First-principles data

Task: estimate the PET-OMAD-S (machine-learned potential) result for RuAl2 [I4/mmm].
Answer: elastic modulus C44 146.8 GPa, isotropic Poisson ratio (VRH) 0.231, longitudinal sound velocity v_l (polycrystalline) 7.039 km s⁻¹, transverse wave speed c_T in a polycrystalline solid 4.163 km s⁻¹ and Debye temperature from elastic wave velocities 574.3 K
Experiment gives RuAl2 (orthorhombic TiSi2 type, Fddd) a Debye temperature of 520 K (ceramic, from elastic constants, ultrasonic pulse echo).

Task: estimate the PBEsol result for MoAs [P-6m2].
Answer: density of states N(E) averaged over approximately E_F ± 0.4 eV 0.462 states/eV per atom and maximum phonon frequency at Γ (simulation cell) 302.2 cm⁻¹

Q: What does r²SCANh give for AgInO8Te2 [C2/m, #12] ((001) in-plane biaxial strain of +3%) (remark: doubtful: it relaxed to a cell whose proportions differ from the given one's by over 8%)?
A: The computed minimum direct energy gap is 1.312 eV, the ΔE vs. the undeformed cell is 5.975 meV atom⁻¹ and the average in-plane stress (tensile positive) is 2.165 GPa.

Task: estimate the BEEF-vdW result for CsCuTe [P6_3/mmc, #194].
Answer: Debye temperature from elastic wave velocities 174.3 K

Task: estimate the PET-OMat-S+D3(BJ) (machine-learned potential) result for HfSSe [P2/m, #10].
Answer: volume 23.0 Å^3/atom

Q: What does PET-MAD-S 1.6+D3(BJ) (machine-learned potential) give for Bi4S3SeTe2 [R3m, #160]?
A: The elastic modulus C44 is 19.47 GPa and the isotropic Poisson ratio (VRH) is 0.268.

Q: What does HSE06 give for Pd3Ti [I4/mmm, #139]?
A: The lowest Γ-point phonon frequency excluding acoustic modes (imaginary reported as negative) is 135.3 cm⁻¹.

Task: estimate the HSE06 result for LaPdSi [P-6m2] (-1.2% uniaxial strain along [1-100]).
Answer: computed band-gap energy 0.00 eV

Task: estimate the HSE12s result for Au2MgMnN2Ni4 [I4/mmm, #139] (remark: not the ground state; doubtful).
Answer: Debye temperature from elastic wave velocities 359.4 K

Q: What does rVV10 give for KN2P [Fd-3m, #227]?
A: The computed minimum direct energy gap is 2.205 eV.

Task: estimate the PBEsol result for Au4Ge4Bi3Sb [P3m1].
Answer: Debye temperature from elastic wave velocities 135.6 K

Q: What does PBEsol give for AlBAs2 [R3m] (at 15 GPa) (remark: without LO-TO splitting)?
A: The highest optical phonon frequency at Γ is 722 cm⁻¹.